InGa4Al3N8 [Cm], neutral N vacancy (site 2 of 8), 32-atom cell
functional: r2SCANh
remark: doubtful: the run may have ended in a false, metastable or unconverged electronic or spin state
calculated widest gap near the Fermi level: 2.334 eV
calculated gap between filled and empty levels: 0.000 eV
net spin moment of the cell: 0.500 μB
largest spin moment on one atom: 0.067 μB

Li4HF3 [Pm-3m, #221], V_F^× center, 32-atom cell
functional: HSE12s
calculated widest gap near the Fermi level: 3.959 eV
calculated gap between filled and empty levels: 1.974 eV
net spin moment of the cell: 1 μB
largest spin moment on one atom: 0.017 μB

LiZnBO3 [P-1]
functional: r2SCAN meta-GGA
calculated widest gap near the Fermi level: 4.216 eV
calculated gap between filled and empty levels: 4.216 eV

Ca3Sr3As4P2 [P-62m, #189], P_As^× center, 36-atom cell
functional: TASK
calculated widest gap near the Fermi level: 0.965 eV
calculated gap between filled and empty levels: 0.965 eV

Zr3S2Se4, V_Se^× center (site 2 of 2) in a sheet, 27-atom cell
functional: DFT-LDA
calculated widest gap near the Fermi level: 0.989 eV
calculated gap between filled and empty levels: 0.000 eV

B6As5Sb [Pm, #6], V_As^× center (site 1 of 5), 48-atom cell
functional: DFT-LDA
calculated widest gap near the Fermi level: 0.524 eV
calculated gap between filled and empty levels: 0.000 eV

SrLaAgSSe2 [Cmcm]
functional: HSE06 hybrid DFT
calculated widest gap near the Fermi level: 2.349 eV
calculated gap between filled and empty levels: 2.349 eV

CuBS2 [I-42d], As substituting for Cu, 1 in 10
functional: DFT-LDA
calculated widest gap near the Fermi level: 0.745 eV
calculated gap between filled and empty levels: 0.745 eV
lab value: undoped CuBS2 (I-42d): band gap = 3.61 eV (powder, UV-Vis diffuse reflectance)

silver copper sulfide [Cmcm, #63], Se_S center, 1 in 8
functional: M05-2X
calculated widest gap near the Fermi level: 3.725 eV
calculated gap between filled and empty levels: 3.725 eV
lab value: undoped AgCuS (room-temperature orthorhombic (beta), Cmc21): band gap = 0.9 eV (optical diffuse reflectance)

strontium stannate [Imma, #74], P_O center (4-fold site), 2.78% P
functional: HSE06 hybrid DFT
calculated widest gap near the Fermi level: 1.693 eV
calculated gap between filled and empty levels: 1.693 eV
net spin moment of the cell: 1 μB
largest spin moment on one atom: 0.361 μB
lab value: undoped SrSnO3 (Pnma): band gap = 4.16 eV

Zn4Cd2S3Se3 [Pm, #6], Sb_Se center (site 2 of 3), 1 in 6
functional: DD-r2SCANH
remark: doubtful: the run may have ended in a false, metastable or unconverged electronic or spin state
calculated widest gap near the Fermi level: 0.848 eV
net spin moment of the cell: 0.000 μB
largest spin moment on one atom: 0.000 μB

MgCdS2 [R3m], neutral S vacancy (next to 4 Mg), 32-atom cell
functional: DD-PBE0
calculated widest gap near the Fermi level: 2.053 eV
calculated gap between filled and empty levels: 2.053 eV

InSb2O4Br [P4/mmm, #123], Sb_In^× center, 32-atom cell
functional: M06-2X
calculated widest gap near the Fermi level: 4.322 eV
calculated gap between filled and empty levels: 4.322 eV

H-type lanthanum disilicate
functional: HSE06 hybrid DFT
calculated widest gap near the Fermi level: 6.862 eV
calculated gap between filled and empty levels: 6.862 eV

Cd3MgTe4 [Pmm2, #25]
functional: DFT (PBEsol)
calculated widest gap near the Fermi level: 1.033 eV
calculated gap between filled and empty levels: 1.033 eV

AlInB4N6 [P3m1, #156]
functional: HSE06 hybrid DFT
calculated widest gap near the Fermi level: 1.146 eV
calculated gap between filled and empty levels: 1.146 eV

Zn5CdS6 [R3, #146]
functional: DD-r2SCANH
calculated widest gap near the Fermi level: 3.736 eV
calculated gap between filled and empty levels: 3.736 eV

Al3Ga5Sb8 [Amm2, #38], B_Al center (site 2 of 2), 1 in 6
functional: r2SCAN0
calculated widest gap near the Fermi level: 1.604 eV
calculated gap between filled and empty levels: 1.604 eV

SnAl2ZnN4 [Pm, #6], In_Sn center, 1 in 4
functional: DFT-LDA
calculated widest gap near the Fermi level: 1.191 eV
calculated gap between filled and empty levels: 0.000 eV

Zn3CdBe4Te8 [P3m1, #156], V_Te^× center (site 6 of 8), 48-atom cell
functional: r2SCAN+rVV10
calculated widest gap near the Fermi level: 1.550 eV
calculated gap between filled and empty levels: 1.550 eV

Al3InAs4 [P-4m2, #115]
functional: HSE06 hybrid DFT
calculated widest gap near the Fermi level: 1.762 eV
calculated gap between filled and empty levels: 1.762 eV

Mg2Cd5HgTe8 [Cm], Sb substituting for Te (site 4 of 6), 6.25% Sb
functional: HSE06 hybrid DFT
remark: doubtful: a missing or small moment may come from starting with too little spin, or none
calculated widest gap near the Fermi level: 1.335 eV
net spin moment of the cell: 0.000 μB
largest spin moment on one atom: 0.000 μB

CaAsSe3 [P1, #1], Si_As center (site 1 of 2), 1 in 6
functional: DFT (PBEsol)
calculated widest gap near the Fermi level: 0.294 eV
calculated gap between filled and empty levels: 0.276 eV

stannite-type copper zinc silicon sulfide, Ga_Zn center, 1 in 4
functional: HSE06 hybrid DFT
calculated widest gap near the Fermi level: 1.078 eV
calculated gap between filled and empty levels: 0.000 eV
lab value: undoped Cu2ZnSiS4 (wurtz-stannite, Pmn21): band gap = 2.97 eV (300 K, indirect)

GaIn3N2As2 [Cm, #8], V_In^× center (next to 1 N), 48-atom cell
functional: r2SCAN50
remark: doubtful
calculated widest gap near the Fermi level: 1.200 eV
calculated gap between filled and empty levels: 1.200 eV
net spin moment of the cell: 1 μB

stannite-type CZTS
functional: revPBE0
calculated widest gap near the Fermi level: 1.932 eV
calculated gap between filled and empty levels: 1.932 eV

Al4InP5 [I-4, #82], O_P center (next to 4 Al), 1 in 15
functional: SCAN+rVV10
calculated widest gap near the Fermi level: 1.377 eV
calculated gap between filled and empty levels: 0.075 eV

AlGa3P2As2 [Amm2, #38], Mg_Al center, 1 in 4
functional: TASK
calculated widest gap near the Fermi level: 2.129 eV
calculated gap between filled and empty levels: 0.000 eV

iron(III) fluoride [I41/amd, #141]
functional: HSE12s
calculated widest gap near the Fermi level: 6.228 eV
calculated gap between filled and empty levels: 6.228 eV
largest spin moment on one atom: 4.368 μB
lab value: FeF3 (pyrochlore, Fd-3m): ordered moment = 3.32 μB (for Fe, neutron diffraction)

SnTiHf2S8 [P3m1, #156], Sn_S^× center (site 8 of 8), 36-atom cell
functional: r2SCAN+D3(BJ)
calculated widest gap near the Fermi level: 0.207 eV
calculated gap between filled and empty levels: 0.000 eV

β-silicon nitride, Nb_Si center, 1 in 18
functional: WC
calculated widest gap near the Fermi level: 2.061 eV
calculated gap between filled and empty levels: 0.340 eV
lab value: undoped Si3N4 (amorphous): band gap = 5.0 eV (approximate value)

BiTeO4 [P1, #1], I_Te center (3-fold site), 1 in 8
functional: DFT (PBEsol)
calculated widest gap near the Fermi level: 1.145 eV
calculated gap between filled and empty levels: 0.000 eV